[DFT (PBEsol)] Co2Ir in C2/c: magnetization M = 1.12 Bohr magnetons per atom
[hybrid DFT (HSE06)] Sn2GeS2Se4, substitutional arsenic impurity at the selenium site (As_Se) (site 1 of 4) in a sheet, 12.5% As (remark: doubtful): net spin magnetization integrated over the cell = 0.000 μ_B, largest on-site spin moment = 0.000 μ_B
[DFT-LDA] ordered Cd0.75Zn0.25S0.5Se0.5 in Cm: calculated band gap E_g = 0.46 eV
[rev-vdW-DF2] GeSb2STe3 in R3m, atomically thin sheet, 1 layer (remark: doubtful): ionization potential (IP) = 4.70 eV
[DFT (PBEsol)] ordered Ge0.5Si0.5O2(010) slab in P21/c, 8.7 Å film: calculated direct band gap = 2.899 eV
[DFT (PBEsol)] NaCl-type SnSb, substitutional gallium impurity at the antimony site (Ga_Sb), 1 in 16: ΔE_sub = 0.36 eV
[HSE06@PBE] hafnon (HfSiO4), substitutional antimony impurity at the silicon site (Sb_Si), 1 in 8: calculated largest gap near E_F = 3.206 eV, calculated gap between the highest occupied and lowest unoccupied levels = 1.501 eV, net spin magnetization integrated over the cell = 1 μ_B, largest on-site spin moment = 0.182 μ_B [measured: undoped HfSiO4 (amorphous): band gap = 6.0 eV]
[r2SCAN+rVV10] NbW3S3Se5 in Pm: density of states within about 0.4 eV of the Fermi energy = 0.230 states/eV per atom
[DFT (PBEsol)] ordered CsPbCl1.5IBr0.5 in Pmmm: hole effective mass (harmonic mean over directions) = 0.147 m_e
[DFT (PBE)] beta-V2Mn2O7(110) slab, 15.3 Å film: surface energy per unit area = 0.42 J/m^2
[SevenNet-0 (machine-learned potential)] In2GaPAs2 in P3m1, (11-20) surface, 4.2 Å film: surface energy per unit area = 0.40 J/m^2
[PW91] In2NAs in R3m, substitutional cadmium impurity at the indium site (Cd_In) (3-fold site), under -2% of biaxial strain in the (0001) plane (on the ordered crystal's own axes), 7.14% Cd: density of states within about 0.4 eV of the Fermi energy = 0.187 states/eV per atom
[DFT (PBEsol)] Si3GeSn2(100) slab in I-4m2, 4.1 Å film, hydrogen-capped: calculated band gap E_g = 1.34 eV
[DFT (PBE)] ZnRu2Si(110) slab in P4/mmm, 4.1 Å film: workfunction = 4.73 eV
[DFT (PBE)] MgCdTe2 in P4/mmm, Bi substituting for Cd, 1 in 8: density of states within about 0.4 eV of the Fermi energy = 0.118 states/eV per atom
[DFT (PBE)] CuLa3GeSe7 in P63, neutral germanium antisite on the selenium site (Ge_Se) (site 2 of 3), 24-atom cell, from the pure elements: formation enthalpy = 3.67 eV
[DFT (PBE)] TaNbC in P3m1: density of states within about 0.2 eV of the Fermi energy = 0.291 states/eV per atom
[PET-OMat-S (machine-learned potential)] Y2Al3GaN6 in P1: ΔE_f = -1.32 eV/atom
[DFT (r2SCAN)] WTiC in P3m1, substitutional magnesium impurity at the titanium site (Mg_Ti), 1 in 9: a = 2.999 Å, c lattice constant = 4.846 Å, ⟨d_NN⟩ (dopant site, 3-fold coordination) = 2.221 Å, ΔV/V (per-atom volumes) = 0.415 %
[SevenNet-l3i5 (machine-learned potential)] cubic perovskite AlLaO3: V/N = 11.1 Å³ per atom [measured: volume = 11.08 Å³/atom (diffraction)]
[DFT (PBE)] VMo3Co4Si4 in P-43m: V/N = 14.0 Å³ per atom
[DFT (r2SCAN)] tetragonal GeO2(100) slab, 11.2 Å film: ionization potential (IP) = 8.82 eV
[PBE+D3(BJ)] ordered LiAl0.5Ga0.5I4 in I-42m (remark: doubtful: the cell and its end members may not have kept one structure): LiGaI4–LiAlI4 mixing energy (P-4m2 endmembers as reference) = -2.900 meV atom⁻¹
[DFT-LDA] ordered Hf0.5Zr0.5VS4 in P1: magnetization M = 0.17 Bohr magnetons per atom
[DFT (r2SCAN)] CrNa2O4 in Cmcm, substitutional calcium impurity at the sodium site (Ca_Na) (4-fold site), 1 in 12: net spin magnetization integrated over the cell = 1 μ_B, largest on-site spin moment = 0.566 μ_B
[PET-MAD-S 1.6 (machine-learned potential)] ordered Mo0.75W0.25Si2 in Immm: frequency of the lowest Γ-point optical mode (negative values denote imaginary frequencies) = 180.4 1/cm
[DFT (PBEsol)] La8O4Se3S5 in P1 (remark: doubtful): m_e* = 1.40 m_e
[revPBE] Ir2P, slab cut parallel to the (111) plane, about 10 Å thick: workfunction = 4.80 eV
[DFT (PBE)] 3R-CuInO2(10-10) slab, 3.9 Å film: calculated band gap E_g = 0.00 eV
[DFT (PBE)] Mn3Co3As2P in P-6: ΔE_f = -0.38 eV/atom
[DFT (PBE)] ordered Ga0.5Al0.5P(11-20) slab in R3m, 5.8 Å film: E_vac − E_CBM = 5.19 eV
[DFT (r2SCAN)] Ge2BiSbTe5(010) slab in Cm, 6.1 Å film: surface energy per unit area = 0.11 J/m^2